DFT results

FePS3 in C2/m was studied in HSE06+D3 (remark: D3 may have made this false), where its spin magnetic moment of Fe equals 3.53 Bohr magnetons. Measurements on it find an ordered moment of 4.52 μB (monoclinic layered, single crystal, for Fe, 2 K, single-crystal neutron diffraction).